{"compound": "hexagonal diamond Si", "space_group": "P63/mmc", "method": "GW (G0W0@PBE)", "calculated minimum vertical band gap [eV]": 1.640, "experiment": "Si (diamond, Fd-3m): smallest direct gap 3.4 eV (approximate)"}
{"compound": "Sn7ZnO8", "space_group": "Pmm2, no. 25", "method": "DFT (LDA)", "calculated minimum vertical band gap [eV]": 1.375}
{"compound": "ordered Cd0.5Hg0.5Se", "space_group": "R3m, no. 160", "system": "under biaxial strain of -3% in the (0001) plane", "method": "LAK", "calculated minimum vertical band gap [eV]": 0.278}
{"compound": "Ti2SiO2", "space_group": "I-4m2", "method": "r2SCAN+rVV10", "remark": "doubtful: the gap is so narrow that the bands may be crossed or inverted", "calculated minimum vertical band gap [eV]": 0.532}
{"compound": "GeTiO3", "system": "two-dimensional crystal", "method": "hybrid DFT (HSE06)", "calculated minimum vertical band gap [eV]": 3.191}
{"compound": "Sr2TiSnO6", "space_group": "Fm-3m, no. 225", "system": "under biaxial strain of +1% in the (001) plane", "method": "DFT (PBEsol)", "calculated minimum vertical band gap [eV]": 3.095}
{"compound": "rock-salt BaO", "space_group": "Fm-3m, no. 225", "method": "HSEsol", "calculated minimum vertical band gap [eV]": 3.230, "experiment": "smallest direct gap 3.98 eV (NaCl type, single crystal, 2 K, direct gap at X point)"}
{"compound": "ZnSiN2", "space_group": "R3m", "system": "-1.2% biaxial strain in the (0001) plane", "method": "DFT (PBE)", "calculated minimum vertical band gap [eV]": 0.831}
{"compound": "RbO4I", "space_group": "F-43m, no. 216", "method": "AM05", "calculated minimum vertical band gap [eV]": 1.980}
{"compound": "WMoTe4", "space_group": "Pmma", "system": "+1% uniaxial strain along [001], other dimensions held", "method": "PBE0@PBE", "calculated minimum vertical band gap [eV]": 1.947}
{"compound": "Bi2SSeTe", "system": "two-dimensional crystal", "method": "HSE03", "calculated minimum vertical band gap [eV]": 1.769}
{"compound": "t-Se", "system": "under biaxial strain of -0.5% in the (0001) plane", "method": "PBE+D3", "calculated minimum vertical band gap [eV]": 0.671, "experiment": "unstrained Se (P3221): smallest direct gap 1.95 eV (at an unstated temperature)"}
{"compound": "clinocervantite (SbO2)", "method": "DFT (r2SCAN)", "calculated minimum vertical band gap [eV]": 2.798, "experiment": "SbO2 (Pna21): band gap 3.26 eV (powder, UV-vis absorption at room temperature)"}
{"compound": "ordered GaP0.5As0.5", "space_group": "Cm, no. 8", "system": "under biaxial strain of -3% in the (100) plane", "method": "DFT (LDA)", "calculated minimum vertical band gap [eV]": 1.083, "experiment": "GaP0.5As0.5 (alloy, F-43m): smallest direct gap 2.04 eV (polycrystal, 1e+17 carriers per cm³, 300 K, electroreflectance)"}
{"compound": "BaSn3O4", "space_group": "Cm, no. 8", "method": "HSE06@PBE", "calculated minimum vertical band gap [eV]": 1.489}
{"compound": "Ga3AsP2O12", "space_group": "C2", "system": "+1.6% biaxial strain in the (100) plane, other dimensions held", "method": "DFT (r2SCAN)", "calculated minimum vertical band gap [eV]": 4.712}